Computed values

formula	space group	functional	remark	volume [Å³/atom]	expt.
Si₅Ge₃Sn₂	Cm	DFT (r2SCAN)	-	23.4	-
Zn₄CuAg₃	R3̄m	DFT (LDA)	-	14.3	-
Zr6CoRu3Sn6	P-6	PET-OMat-S (machine-learned potential)	-	20.1	-
NaMg2AlSeS3	Cm	DFT (LDA)	-	22.6	-
AlBiO4	Cmmm	MACE-MPA-0 (machine-learned potential)	-	11.8	-
NaAgN₂O₄	Fdd2	DFT (r2SCAN)	-	13.5	volume = 14.39 Å³/atom (diffraction)
CrRu₃Al₂	Cmmm	OFR2	-	12.9	-
BSeS	P1̄	HSE06+D3	-	24.8	-
Pd₂Au₃In₂	C2/m	MACE-MPA-0 (machine-learned potential)	-	18.2	-
Hf₂Zr₂NbN₅	I4mm	DFT (PBEsol)	-	11.4	-
ZrHgS₂	R3̄m	PET-MAD-S 1.6 (machine-learned potential)	-	26.6	-
InGa₂As₂Sb	Cm	DFT (PBEsol)	-	26.3	-
La3Pd2NiSn3	P-62m	DFT (r2SCAN)	-	23.4	-
Ag3CuAl2	P4mm	DFT (r2SCAN)	-	15.5	-
Cd₃Hg₂Te₅	Imm2	PET-OMat-S (machine-learned potential)	-	36.6	-
Fe₂Ir₂Mn₂AlGa	P4̄m2	OFR2	-	13.0	-
In2Al2GaAs4Sb	Imm2	DFT (PBEsol)	-	26.1	-
Sb₄P₂TeS₃	Cm	rev-vdW-DF2	-	24.9	-
Hf₂TiWNi₂Si₆	Cm	DFT (r2SCAN)	-	14.8	-
TiTaCo2Al2Ni2	Cm	EAM (force field)	doubtful: it relaxed to a cell whose proportions differ from the given one's by over 8%	13.9	-
Sb₂Bi₂Se₃Te₃	Cm	PET-OMAD-S+D3(BJ) (machine-learned potential)	-	28.1	-
CuIrS₂	P2/m	DFT (PBEsol)	-	16.5	-
NaLiO₂	P6̄m2	OFR2	-	10.8	-
Rb₂MgFeH₆	P3̄m1	DFT (r2SCAN)	-	14.9	-